crystal  symmetry  system  method  remark  result  experiment
InN (indium mononitride)  F-43m, cubic  temperature: 300  Boltzmann equation in PET-MAD, on a structure that the potential relaxed and DFT didn't  -  relative coherence contribution to the lattice thermal conductivity at 300 K (BTE, machine-learned potential) 0.89 %; 4ph share of the total scattering rate of heat-carrying phonons at 300 K (phonon BTE with an ML potential) 9.4 %; κ-weighted median phonon MFP (MLIP, BTE, 300 K) 233.4 nm; κ_ph(300 K) along a from Boltzmann transport with a machine-learned force field 112.20 W/m-K; BTE-calculated LTC along the b axis at 300 K using a machine-learning force field (MLFF) 112.20 W/m-K; lattice thermal conductivity κ_L in the c direction at 300 K from the phonon BTE with a machine learning interatomic potential 112.20 W/m-K  InN (P63mc): thermal conductivity = 120 W/(m K) (295 K), thermal conductivity = 1.2 W/(cm K)
Nd3ON2  Immm, orthorhombic  pH: 7  a Pourbaix diagram (r2SCAN, with tabulated energies of ions and oxides)  -  energy above the Pourbaix hull at pH = 7 and E = 0 V 1.69 eV atom⁻¹; proportion of atoms other than O and H forming aqueous or gaseous species at 0 V and pH 7 100 %; volume of oxygen-bearing solid decomposition products relative to the original volume at 0 V and pH 7 0.0  -
LaMoO3  Pnma  double counting: following, bands: r2scan, kelvin: 600, wavelength: 633  r2SCAN+DMFT at 600 K with no U on the anions, paramagnetic, at long wavelengths  -  zero-frequency electronic refractive index n(0) within DMFT 2.73  -
ScSbO4  Pnc2, orthorhombic  -  r2SCAN, quasi-harmonic to first order  -  r²SCAN orientation-averaged coefficient of linear thermal expansion at 300 K 4.3 ppm/K; average linear thermal expansion coefficient from 300 to 1000 K calculated with r2SCAN 5.7 ppm/K; mode-averaged Grüneisen parameter at 300 K calculated with the r²SCAN functional 0.89; constant-volume thermal pressure coefficient at 300 K from the r2SCAN functional 2.30 MPa/K  -
AlHfTaO6  P21/c  -  DFT (r2SCAN)  -  V/N 10.7 Å3/atom  -
Li19Cu2Zn3Si8  P-6m2, hexagonal  -  DFT (r2SCAN)  -  V/N 15.7 Å3/atom  -
Sc2ReTc3  P63/mmc, hexagonal  -  anisotropic Eliashberg theory in r2SCAN  -  anisotropic Eliashberg T_c (r2SCAN) 13.8 K  -
FePdSb2Te2  P21, monoclinic  -  DFT (r2SCAN)  the magnetic order is undecided  maximum local magnetic moment 2.21 Bohr magnetons; J_s 0.16 T; abs(P(E_F)) 53 %; ferromagnetic stabilization energy relative to the lowest competing magnetic order 2 meV per magnetic atom  -